Computed values

crystal	symmetry	case	theory	remark	result	measured
NbMgB$_4$	P6/mmm, no. 191	-	r2SCAN	-	compression modulus 204 GPa	-
BiPbSbTe	R3m, no. 160	temperature: 300, bands: hse06, doping: 19	Boltzmann transport at a constant relaxation time (r2SCAN's bands fitted to HSE06's, with spin-orbit coupling)	-	Seebeck coefficient at 300 K and an electron concentration of 10¹⁹ cm⁻³ in the constant relaxation time approximation -79 uV/K; conductivity effective mass m*$_c$ for 10¹⁹ cm⁻³ n-type doping at 300 K 0.11 mₑ; complexity factor at 300 K under 10¹⁹ cm⁻³ electron doping 10.9; maximum n-type power factor at 300 K (τ = 10 fs) 13.1 μW/(cm K²); n-type PF_max (best axis, 300 K, τ = 10 fs) 15.6 μW/(cm K²); ratio of the maximum n-type power factor along the best axis to the worst-axis power factor at the same carrier concentration and 300 K 2.0	-
TiGa3	I4/mmm	start: r²SCAN	G₀W₀@r2SCAN	-	G0W0 electron lifetime at 2 eV 6.7 fs; hot-electron inelastic mean free path at 2 eV calculated with G0W0 2.1 nm; G0W0 hole lifetime at 2 eV 9.9 fs; hole IMFP at 2 eV (G0W0) 6.5 nm; hot-electron inelastic mean free path at 5 eV calculated with G0W0 1.1 nm	-
ZnMg$_2$N$_2$	I4/mmm, no. 139	-	r2SCAN	-	ρ$_{calc}$ 2.97 g/cm^3; decomposition energy ΔE$_d$ (compound minus competing phases) -17 meV/atom; cohesive energy per atom 3.57 eV atom⁻¹	-
Mg3In3As3Se2S	Pmm2	-	HSE06	-	volume 26.9 Å3/atom	-
TlPd$_5$Te$_2$	I4/mmm, no. 139	-	r2SCAN	-	r2SCAN square-wire resistivity ρ (w = 8 nm, T = 300 K) 47.6 micro-ohm cm	-
CaTi2SnO6	Cmc21	-	r2SCAN	-	volume 12.3 Å3/atom	-
Sb$_2$Te$_5$	R$\bar{3}$m, no. 166	-	vdW-DF-cx	-	ρ$_{calc}$ 6.87 g/cm^3; decomposition energy ΔE$_d$ (compound minus competing phases) 83 meV/atom; N(E$_F$) 0.70 per eV per atom	-
Cu$_4$GeO$_4$	I$\bar{4}$m2, no. 119	-	r2SCAN+U	-	theoretical energy gap 0.82 eV	-
C7H10BN3	Cc	-	r2SCAN+D4	-	theoretical lowest direct bandgap 1.55 eV	-
ZrHf$_2$O$_6$	I4$_1$/amd, no. 141	-	r2SCAN0	-	low-frequency dielectric constant 12.1	-
GaS (gallium(II) sulfide)	R3m, no. 160	-	TASK	-	theoretical offset of the lowest direct gap above the band gap from the TASK meta-GGA 0.43 eV	-
Tl$_2$O (thallium(I) oxide)	P$\bar{3}$m1, no. 164	carriers: holes	PBEsol, with HSE06's band energies	-	μ$_p$ along the axis of maximum hole mobility, from full matrix elements 85 cm²/(V s); basal-plane hole mobility (tetragonal, trigonal or hexagonal crystal) 85 cm²/(V s); μ$_h$ along c (tetragonal, trigonal or hexagonal) 82 cm²/(V s); weighted mobility of holes 210 cm²/(V s); hole momentum relaxation time 12 fs; abs(S) at n$_h$ = 10¹⁸ cm⁻³ (same model) 510 uV/K	-
Hg4SiSe6	C222	(010) surface	r2SCAN+rVV10	-	γ$_{surf}$ 0.25 J/m²	-
Na$_3$Mg$_6$AlP$_6$O$_{24}$	R$\bar{3}$c, no. 167	-	r2SCAN	-	G 58 GPa; Young's modulus E 148 GPa	-
chalcopyrite zinc silicon arsenide	-	-	r2SCANh	-	theoretical energy gap 1.86 eV	band gap = 1.7 eV (chalcopyrite, 298 K)
HfEr$_2$S$_5$	C2/m, no. 12	-	r2SCAN	-	volume 25.1 Å3/atom	-
Ge$_3$Si	P$\bar{4}$m2, no. 115	-	HSE06	-	formation energy per atom 0.01 eV atom⁻¹	-
NbTaScCaO$_3$N$_3$	R3, no. 146	-	HSE06	without LO-TO splitting	ω$_{max}$(Γ) 942 cm⁻¹	-
Sc3Bi2Se	Fddd	-	r2SCAN	-	G 41 GPa; Young's modulus E 103 GPa	-
Nb$_2$GaScO$_8$	P2, no. 3	-	r2SCAN	-	volume 11.1 Å3/atom	-
ZnCdK$_2$P$_2$	Pmma, no. 51	temperature: 300	Boltzmann equation in r2SCAN+rVV10	-	BTE-calculated mean phonon thermal conductivity κ$_{ph}$ at 300 K using the r²SCAN functional 2.63 W/m-K; lowest directional κ$_L$ at 300 K (r2SCAN+vdW) 1.22 W/m-K; κ$_L$,max/κ$_L$,min (r2SCAN+vdW, 300 K) 2.9; mean relative phonon linewidth at 300 K (dispersion-corrected r2SCAN) 1.6 %; off-diagonal share of the lattice thermal conductivity at 300 K from r2SCAN Boltzmann transport 4.84 %	-
WSeS (tungsten sulfoselenide)	P$\bar{6}$m2, no. 187	-	HSE06	-	theoretical energy gap 1.17 eV	WSeS (P3m1): optical gap = 1.89 eV (film, 1 layer, 4 K, reflectance contrast and photoluminescence)
NiNb$_2$(010) surface	Fmmm, no. 69	spin-restricted	r2SCAN	-	work function 4.16 eV	-